Simulation summary

Compound	Space group	Case	Theory	Computed bandgap energy [eV]	experiment
Al₂Cu	P4/mmm	-	revPBE	0.00	Al2Cu (Al2Cu type, I4/mcm): band gap 0 eV (a metal, no gap)
CaCr₄S₈	R3̄m	spin-restricted	DFT (PBEsol)	0.00	-
YScIn2N4	Cm	-	DFT (LDA)	1.28	-
Si₂GeO₆	C2	-	GW (G0W0@PBE)	7.83	-
CaCd₂As₂	P3̄m1	-	WC	0.32	-
Janus SnSSe	P3m1	+1% biaxial strain in the (0001) plane, other dimensions held	PBE+D3	0.66	SnSSe (alloy, P-3m1): band gap 1.59 eV (nanostructure, diffuse reflectance)
Ga6P2AsSb3	Pm	-1.6% biaxial strain in the (001) plane	DFT (PBEsol)	0.00	-
LaBiAl₂O₆	Fm3̄m	keeping the LaYAl₂O₆ lattice	DFT (PBEsol)	2.27	-
Cr₃TaCN₃	P3m1	-0.8% uniaxial deformation along [0001]	DFT (LDA)	0.00	-
rocksalt CsF	Fm3̄m	at p = 4 GPa	DFT (LDA)	5.83	CsF (Fm-3m) at ambient pressure: band gap 10.0 eV
ordered Mg₀.₅Zn₀.₅O	P3m1	ordering with P3m1 symmetry, 17% of pairs unlike	r²SCAN0	4.21	Mg0.5Zn0.5O (alloy): band gap 4.5 eV (film, metastable solid solution)
RuNbO₄	Cmmm	[001]–[010] shear strain: +1.5%	AM05	0.00	-
SnGeSi₄O₁₂	C2	-	B3LYP	5.93	-
In3P2As	Pmm2	+2% biaxial strain in the (001) plane	DFT (r2SCAN)	0.48	-
double perovskite Ba₂MgMoO₆	-	-	DFT (LDA)	2.12	band gap 2.7 eV (powder, diffuse reflectance)
coesite (SiO₂)	C2/c	-	HSE06@PBE	7.61	SiO2 (phase not stated): band gap 9.0 eV (indirect)
Zn5S2Se2Te	R3m	-	RPBE	0.28	-
ordered Hf₀.₅Zr₀.₂₅Ti₀.₂₅N	Cmmm	[001]–[010] shear strain: +3.6%	WC	0.00	-
ordered In₀.₅Ga₀.₅P	P3m1	-	r²SCAN+rVV10	1.05	In0.5Ga0.5P (phase not stated): band gap 1.8 eV
Hg3Bi2S2Cl8	C2/m	-3% biaxial strain in the (001) plane	PBE+D3	3.10	unstrained Hg3Bi2S2Cl8 (C2/m): optical gap 3.26 eV (at an unstated temperature, by optical measurement)
rhombohedral LiNbO₃	R3c	-	HSE06@PBE	5.45	optical gap 3.94 eV (ferroelectric, congruent, UV-VIS absorption)
B₄NPAs₂	Pmm2	at p = 4.5 GPa	hybrid DFT (HSE06)	0.00	-
MgZnSSe	P3m1	+1% biaxial strain in the (0001) plane	HSE06@PBE	2.57	-
Pt₄Tl₂Bi₃Cl₃	-	ultrathin sheet	vdW-DF-cx	1.37	-
Ga₄N₂PAs	I4̄2m	-	DFT (PBEsol)	0.00	-
GaAl5N3P3	Cm	-0.5% biaxial strain in the (001) plane	PBE0@PBE	1.69	-
CrPdOSe	Pm	+0.8% uniaxial deformation along [001]	DFT (LDA)	0.00	-
ordered Zr₀.₅Ti₀.₅SnS₄	-	ultrathin sheet, +3% in-plane biaxial strain	DFT (LDA)	0.23	-
In2Ga3AlAs6	P1	+2.4% biaxial strain in the (001) plane	DFT (LDA)	0.00	-
Cs₂PbBrI₅	I4mm	-	DFT (PBEsol)	0.00	-
gamma-InSe	R3m	+3% strain along the [0001] axis, no transverse cell relaxation	PBE0@PBE	1.37	unstrained InSe (R3m): band gap 1.22 eV (modulated reflectance at room temperature)
zincblende BeS	-	+1.5% uniaxial deformation along [001]	HSE06@PBE	4.03	unstrained BeS (F-43m): band gap 5.5 eV